Calculated properties

Within DFT-r2SCAN, RhGa in P2₁3, no. 198 (biaxial ε∥ = -1%, (001) plane) is found to have a density of 10.31 g/cm³, a mean distance to the nearest neighbour of 2.511 Å, a shortest distance from Ga to its first shell of neighbours of 2.511 Å, a longest distance from Ga to its first shell of neighbours of 3.003 Å and a strain normal to the (001) plane of 1.006 %.
Nb₆Co₇ μ phase (ε = +2% along [0001], all other strain components zero) was studied in PET-OMat-S (machine-learned potential), where its energy relative to the unstrained cell equals 5.419 meV/atom and its uniaxial stress, positive in tension equals 6.168 GPa.
Cr₂TaMoC₄ in Cm, no. 8 was studied in DFT-PBEsol, where its volume equals 9 Å³ per atom.
Within SCAN, kyanite (Al₂SiO₅) (biaxial ε∥ = +1%, (001) plane) (remark: doubtful: a label or description may not fit the structure that was computed) is found to have a theoretical band gap of 6.4 eV. In the lab, unstrained Al2SiO5 (kyanite, P-1) shows a band gap of 9.4 eV (300 K, normal-incidence specular reflectance).
Within DFT-r2SCAN, SrMnNiGe₂ in C2, no. 5 is found to have a density of states within about 0.4 eV of the Fermi level of 0.599 states/eV per atom, a spin polarisation near the Fermi level of -0.83 % and a largest spin moment on one atom of 3.345 μB.
Within DFT-r2SCAN, Mn6NO in R-3 (remark: not the ground state; doubtful) is found to have a density of 7.867 g/cm³, a mean distance to the nearest neighbour of 1.858 Å, a lattice constant a of 4.535 Å, a lattice constant c of 12.79 Å and a mean distance from the Mn site to its 2 nearest neighbours of 1.873 Å.
HfGe3O8 in P-1 (P-1 order with 46% unlike pairs) was studied in DFT-r2SCAN, where its volume equals 10 Å³ per atom.
Within DFT-PBEsol, Hf₂MnAu₉ in P4/mmm, no. 123 (with the lattice vectors of Nb₂MnAu₉) is found to have a spin polarisation near the Fermi level of -17.84 % and a largest spin moment on one atom of 4.197 μB.
ordered Rb₀.₅Na₂.₅As in Immm, no. 71 was studied in BEEF-vdW, where its volume equals 33 Å³ per atom.
VCoGe in Pnma, no. 62 (biaxial ε∥ = -1.6%, (001) plane) was studied in MGGAC (remark: doubtful: the average over energy may be far from the value at the Fermi level itself, and can even change the other way), where its density of states within about 0.4 eV of the Fermi level equals 0.725 states/eV per atom.
Within DFT-HSE06, ScTaZn₄ in P6₃mc, no. 186 is found to have a theoretical band gap of 0.0 eV.
MgV₂O₄ in Cmcm, no. 63 (in the ferromagnetic phase) was studied in DFT-r2SCAN, where its energy of formation equals -2.7 eV per atom.
Ag₂CdSiSeTe₃ in P1, no. 1 (P1 ordering, 42% unlike pairs) was studied in DFT-PBEsol, where its energy relative to the Cm order with 50% unlike pairs equals 2.383 meV/atom.
As₂S₂Se in R3m, no. 160 (biaxial ε∥ = +1%, (0001) plane) was studied in PBEsol+D3, where its hole mass (harmonic mean over directions) equals 0.457 m_e.
Within PBEsol+D3(BJ), InAlBP₃ in Imm2, no. 44 is found to have a hole mass (harmonic mean over directions) of 0.243 m_e.
Ti₄ZnSiC₂ in P6̄m2, no. 187 was studied in r²SCAN+SOC, where its volume equals 13 Å³ per atom.
TiN in Pm3̄m, no. 221 was studied in DFT-PBEsol, where its energy of formation equals -0.8 eV per atom. In experiments on TiN (Fm-3m), the formation enthalpy is -80 kcal/mol (298 K).
Within DFT-PBEsol, CaCu₂Sn₂ in Cmcm, no. 63 is found to have a density of states within about 0.2 eV of the Fermi level of 0.344 states/eV per atom and an energy relative to the C2/m structure of 46.97 meV/atom.
Within SevenNet-l3i5 (machine-learned potential), Zr₃Pd₂Cu in Cmmm, no. 65 (remark: doubtful: it relaxed to a cell whose proportions differ from the given one's by over 8%) is found to have a lowest optical phonon at the zone centre (negative if imaginary) of -33.98 cm⁻¹.
Within TASK, ZnTe in P6₄22, no. 181 (P = 8 GPa) is found to have a hole mass (harmonic mean over directions) of 0.344 m_e. As measured, ZnTe (F-43m) at ambient pressure has a hole mass of 0.65 m_e (298 K).
Within DFT-HSE06, Ruddlesden–Popper Sr₃Ti₂O₇ in I4/mmm, no. 139 is found to have a lattice constant a of 3.895 Å, a lattice constant c of 20.32 Å, a density of 5.069 g/cm³, a mean distance to the nearest neighbour of 2.106 Å, a shortest distance from Sr to its first shell of neighbours of 2.491 Å and a longest distance from Sr to its first shell of neighbours of 2.760 Å. Experiment gives Sr3Ti2O7 (I4/mmm) a = 3.898, c = 20.341 Å (powder, 300 K, X-ray diffraction).
Within DFT-r2SCAN, Zr₂Cu₃AgSn₄ in C222, no. 21 is found to have a density of 8.077 g/cm³, a mean distance to the nearest neighbour of 2.700 Å, a lattice constant a of 5.614 Å, a lattice constant b of 12.48 Å, a lattice constant c of 5.608 Å and a mean distance from the Sn site to its 5 nearest neighbours of 2.664 Å.
Ag₂AlGaS₄ in I4̄2m, no. 121 was studied in MVS, where its theoretical smallest direct gap equals 2.068 eV.
ScNb₃C₂P₂ in P3m1, no. 156 was studied in vdW-DF3-opt1, where its density of states within about 0.2 eV of the Fermi level equals 0.235 states/eV per atom.
Within DFT-r2SCAN, Mg₇MnO₈ in P4/mmm, no. 123 (uniaxially strained by -0.5% along [110]) is found to have a net moment of 0.3 μB per atom.
Within DFT-PBEsol, Nb₂MnFeIr₂Al₂ in P4̄m2, no. 115 is found to have a density of states within about 0.2 eV of the Fermi level of 0.264 states/eV per atom, a spin polarisation near the Fermi level of 70.59 %, a largest spin moment on one atom of 1.196 μB, a magnetocrystalline anisotropy (positive for an easy axis) of -0.036 meV/atom, a magnetocrystalline anisotropy per volume (positive for an easy axis) of -0.415 MJ/m³ and an orbital moment of the most magnetic element of -0.010 μB.
Within PBEsol+DMFT, MoIr₃Al₂ in P4/mmm, no. 123 is found to have a largest lasting moment of a d shell in the paramagnet of 0.148 μB, a largest instantaneous moment of a d shell of 1.778 μB and a mass enhancement of the quasiparticles of 1.076.
BiGaTeO₆ in P312, no. 149 was studied in DFT-HSE06, where its theoretical smallest direct gap equals 3.829 eV, its shear modulus (Hill average) equals 69.54 GPa, its Young's modulus (Hill average) equals 181.1 GPa, its elastic constant C11 equals 281.2 GPa, its elastic constant C12 equals 130.8 GPa and its elastic constant C13 equals 98.04 GPa. As measured, it has a band gap of 3.49 eV (298 K, UV-vis diffuse reflectance).
Within DFT-PBEsol, LiZrIrSi in F-43m is found to have a bulk modulus of 171 GPa.
Within DFT-PBEsol, Fe3Ir2PdNi6 in Pmm2 (-2.4% biaxial strain in the (001) plane) is found to have a lattice constant a of 3.501 Å, a lattice constant b of 3.529 Å, a lattice constant c of 11.11 Å, a density of 12.23 g/cm³, a mean distance to the nearest neighbour of 2.478 Å and a shortest distance from Ni to its first shell of neighbours of 2.451 Å.
ordered HgSe₀.₂Te₀.₈ in I4̄m2, no. 119 (+5.4% [001]/[110] shear strain) was studied in DFT-r2SCAN, where its energy relative to the unstrained cell equals 6.089 meV/atom and its shear stress equals 1.058 GPa.
C₁₀H₄Br₂N₄S₄ in P2₁/c, no. 14 (P = 1 GPa) was studied in r²SCAN+D3(BJ), where its longest distance from H to its first shell of neighbours equals 1.081 Å and its change in volume equals -6.588 %.